Calculated properties

r2SCAN+rVV10 predicts that Zr₃N₂O₃ (space group Cmcm, orthorhombic) has a calculated lowest direct bandgap of 3.421 eV. DFT-PBE predicts that NiSnPF (space group P4/mmm, tetragonal) (under 4 GPa) has a D(E) averaged from about 0.2 eV below to about 0.2 eV above EF of 0.968 states/eV per atom, an avg. Fermi velocity vF of 2.455 10⁵ m/s, a spin polarisation in the vicinity of the Fermi level of -78.93 % and a highest spin magnetic moment among all atomic sites of 0.682 μ_B. DFT-PBE gives IrMgP₂ (space group R3m, rhombohedral) (under 2 GPa) a relative volume variation of -2.187 %. DFT-PBEsol predicts that MnCdTe₂ (space group Cm, monoclinic) has an effective mass of electrons of 1.24 m_0. HSEsol predicts that a 2D slab of ScAsSe₂Te (at the lattice parameters of ScSbSe₂Te) (remark: doubtful) has an electron affinity χ of 4.7 eV. SevenNet-0 (machine-learned potential) predicts that ordered SnGe₀.₅Si₁.₅N₄ (space group Pm, monoclinic) has a Debye temperature from elastic constants of 515.8 K. PBE+D3(BJ) predicts that In2Te3 (space group R-3m) (at 4.5 GPa) has a volume of 28 Å3/atom. When In2Te3 (F-43m) at ambient pressure is measured, the volume is 35.18 Å³/atom (diffraction). rigid-ion Morse (force field) predicts that ordered Ba₀.₅Sr₀.₅ZrO₃ (space group P4/mmm, tetragonal) (remark: doubtful) has a ΔE vs. Amm2 order of 0.310 meV per atom. PBE0 gives cubic PbCsBr₃ (space group Pm3̄m, cubic) a calculated electronic band gap of 3.0 eV. DFT-r2SCAN predicts that Al₂Mo₃Ti₃C₄ (space group P3m1, trigonal) has a volume of 12 Å3/atom. DFT-PBE predicts that Zr₂PbBaO₆ (space group Amm2, orthorhombic) has a direction-averaged hole mass mh (harmonic mean) of 1.661 m_0. PBE+D2 predicts that InCu₂ScO₄ (space group C2/m, monoclinic) (remark: doubtful) has a direction-averaged hole mass mh (harmonic mean) of 3.564 m_0.